Simulation summary

Within r²SCAN, Pd7V (I4/mmm) (+1% strain applied along the [110] axis) is found to have a volume of 14.7 Å³/atom. Within GGA-PBEsol, Cu2GeMgTe4 (I-42m) is found to have a volume of 27.8 Å³/atom. Within SevenNet-l3i5 (machine-learned potential), Ag2Au3 (C2/m) is found to have a volume of 18.1 Å³/atom. Within r2SCAN+SOC, Pd3Te2 (R32) is found to have a volume of 21.5 Å³/atom. Within GGA-PBEsol, CoIrNb (P6_3/mmc) (under 8 GPa pressure) is found to have a volume of 13.3 Å³/atom. Within HSE, SnSe2 (I-42d) (-1.5% uniaxial strain along [110]) is found to have a volume of 33.2 Å³/atom. When unstrained SnSe2 (P-3m1) is measured, the volume is 25.73 Å³/atom (diffraction). Within PET-OMat-S (machine-learned potential), ordered TiP0.25Sb0.75 (Cmmm) is found to have a volume of 20.3 Å³/atom. Al3S4SbSe2 (Cm) was studied in r²SCAN, where its volume equals 26.3 Å³/atom. Within GGA-PBEsol, NaH2N (Cm) is found to have a volume of 9.6 Å³/atom. Measurements on NaH2N (Fddd) find a volume of 11.79 Å³/atom (diffraction). Within GGA-PBEsol, CdPb3SnTe5 (R3m) is found to have a volume of 31.6 Å³/atom. NbOsAs (F-43m) was studied in GGA-PBEsol, where its volume equals 17.6 Å³/atom. CNNbTa (Pmm2) was studied in r²SCAN, where its volume equals 11.1 Å³/atom. Within GGA-PBEsol, CsS2Y (R-3m) is found to have a volume of 28.0 Å³/atom. Within r²SCAN, Mo3Nb2Ti (Cmm2) is found to have a volume of 16.5 Å³/atom. Within PET-OMAD-S+D3(BJ) (machine-learned potential), Al6As3P2Sb (Pmm2) is found to have a volume of 22.3 Å³/atom. ordered Sn0.25Si0.75 (P-4m2) (under 2 GPa pressure) was studied in MS0, where its volume equals 22.9 Å³/atom.